La₂BiSbO₄Te₂ (Amm2); HSE06 hybrid DFT; calculated smallest valence-to-conduction band gap at the same k-point 1.784 eV
Cd2AlIn3Se8 (R-3m); r2SCAN+rVV10; calculated bandgap 1.0 eV
Mo₆Al₇ (R-3m), uniaxial strain ∥ [0001]: -1%; r2SCAN meta-GGA; length of lattice vector a 5.036 Å; lattice parameter c 26.15 Å; density 6.631 g/cm3; mean nearest-neighbour distance 2.538 Å; minimum distance from Mo to its nearest neighbors 2.468 Å; maximum distance from Mo to its first-shell neighbors 3.161 Å
NaScTi₂O₆ (R3), keeping the NaScPb₂O₆ lattice; HSE06 hybrid DFT; calculated smallest valence-to-conduction band gap at the same k-point 5.107 eV
CsY₂F₇ (Cmmm); TPSSh; calculated smallest valence-to-conduction band gap at the same k-point 8.465 eV
SrIr₂O₆ (P-31m), uniaxial strain ∥ [0001]: +0.75%; r2SCAN meta-GGA; density of electronic states g(E) within roughly 0.2 eV on either side of the Fermi level 0.549 states/eV per atom; spin polarization around the Fermi energy 45.85 %; maximum spin magnetic moment on a single atom 0.599 Bohr magnetons; strain energy per atom 0.114 meV/atom; stress along the uniaxial loading direction (positive for tension) 0.530 GPa
Zr₄CoNiGe₂Si₂ (Cm); r2SCAN meta-GGA; calculated bandgap 0.0 eV
GeBi₂Sb₂Se₇ (P-3m1); r2SCAN meta-GGA; hole conductivity effective mass (directional harmonic mean) 0.257 m₀
LiBa₂AgAs₂ (P-6m2); N12; calculated smallest valence-to-conduction band gap at the same k-point 0.371 eV
IrCu₃Al₆ (P3m1); r2SCAN-L; density of electronic states g(E) within roughly 0.2 eV on either side of the Fermi level 0.176 states/eV per atom
Mn4CoNi7Al4 (P-43m); DFT (PBEsol); volume per atom 12 Å³ per atom
SiO₂ (Ama2); r2SCAN meta-GGA; calculated smallest valence-to-conduction band gap at the same k-point 6.383 eV; vs experiment: SiO2 (P42/mnm): optical gap 8.75 eV (single crystal, 290 K, optical absorption threshold)
Y₂Mn₃NiSi₄ (P-4m2); HSE06 hybrid DFT (remark: doubtful); spin polarization around the Fermi energy -17.25 %
Y₃Cu₄Ge₄ (Immm); r2SCAN meta-GGA; length of lattice vector a 4.187 Å; cell parameter along the b axis 6.626 Å; lattice parameter c 13.88 Å; density 6.998 g/cm3; mean nearest-neighbour distance 2.616 Å
Sc₆CuTeSe (P-62m); rMS-RPBEl (remark: doubtful: it includes the strain energy of another functional's geometry); formation energy per atom -0.7 eV atom⁻¹
Sc₂Ga₂SnO₈ (C2/m); r2SCAN meta-GGA; electron effective mass 0.41 m₀
RhSn₂ (Fm-3m); r2SCAN meta-GGA; density 8.817 g/cm3; mean nearest-neighbour distance 2.751 Å; length of lattice vector a 6.353 Å; shortest distance between rhodium and a neighbouring atom 2.751 Å; vs experiment: RhSn2 (CoGe2 type): density 9.39 g/cm³ (low-temperature form)
Mg2CdZnS4 (P3m1), P3m1 order with 20% unlike pairs; r2SCANh; calculated bandgap 3.1 eV
VSi₄C₄Sn (Cm); DFT (PBEsol); volume per atom 12 Å³ per atom
spinel CuCr₂Se₄, uniaxial strain ∥ [111]: -2.25%; DFT (PBEsol); volume per atom 19 Å³ per atom; vs experiment: unstrained CuCr2Se4 (Fd-3m): volume 19.72 Å³/atom (293 K, diffraction)
Al4GaN5 (I-4m2); PET-OMAD-S+D3(BJ) (machine-learned potential) (remark: without LO-TO splitting); highest optical phonon frequency at Γ 839 cm-1
Co₅NiAl₆ (Cmmm); r2SCAN meta-GGA; volume per atom 11 Å³ per atom
gamma-Ge3N4 (Fd-3m); PBEsol+D3; volume per atom 10 Å³ per atom
MnPtZn₂ (I4/mmm), P = 3 GPa; PBEsol+SOC; net spin moment 0.9 μ_B/atom